Simulation summary

| formula | space group | theory | volume [Å³/atom] | measured |
|---|---|---|---|---|
| CoPtCu5 | Cm, #8 | MACE-MPA-0 (machine-learned potential) | 12.6 | - |
| D03 Fe3Ge | - | PET-OMat-S (machine-learned potential) | 11.6 | Fe3Ge (P63/mmc): volume = 12.21 Å³/atom (diffraction) |
| Ga4Se3S | Cm, #8 | rev-vdW-DF2 | 24.1 | - |
| Sn5SiGe4 | Cm | DFT-r2SCAN | 28.4 | - |
| Rb2AuCuTe2 | C2/m, #12 | DFT-r2SCAN | 39.3 | - |
| Ag5Cu2Au | Pmm2, #25 | DFT-PBEsol | 15.4 | - |
| Cs3RbOBr2 | Immm, #71 | DFT-HSE06 | 42.1 | - |
| CoNi4Ag3 | Cmmm | N12 | 12.9 | - |
| Ta3TeI7 | P6_3mc, #186 | r2SCAN+D3(BJ)+SOC | 32.2 | - |
| Ag2AuSn4 | C2/m, #12 | PET-MAD-S 1.6 (machine-learned potential) | 24.1 | - |
| Sr2OsRhO6 | R-3, #148 | DFT-PBEsol | 12.1 | - |
| Na2O | P4_2/mnm, #136 | DFT-r2SCAN | 16.3 | Na2O (Fm-3m): volume = 14.25 Å³/atom (diffraction) |
| GaAl3AsP2Bi | Cm | DFT-HSE06 | 23.6 | - |
| WGe2 | Pnma | DFT-r2SCAN | 15.7 | - |
| ScVO4 | P2/c, #13 | DFT-PBEsol | 10.0 | ScVO4 (I41/amd): volume = 11.79 Å³/atom (296 K, diffraction) |
| Sr2Cu2CoO2S2 | I4/mmm, #139 | DFT-r2SCAN | 15.6 | volume = 15.68 Å³/atom (diffraction) |
| ZrIr4Sn6 | I-42m, #121 | DFT-r2SCAN | 21.2 | - |
| RbKMn2Cl6 | Cmmm, #65 | DFT-r2SCAN | 25.3 | - |
| La2ScAlO6 | R-3 | DFT-r2SCAN | 12.1 | - |
| Cs4RhO4 | C2/m, #12 | DFT-PBEsol | 23.7 | - |
| La3Cu | P4/mmm, #123 | DFT-r2SCAN | 30.5 | - |
| VSn2Se6 | R-3, #148 | rev-vdW-DF2 | 23.9 | - |
| In3CuAl3Ge2 | P-62m, #189 | PET-OMat-S (machine-learned potential) | 19.9 | - |
| Rb4NiO4 | C2/m, #12 | DFT-PBEsol | 19.5 | - |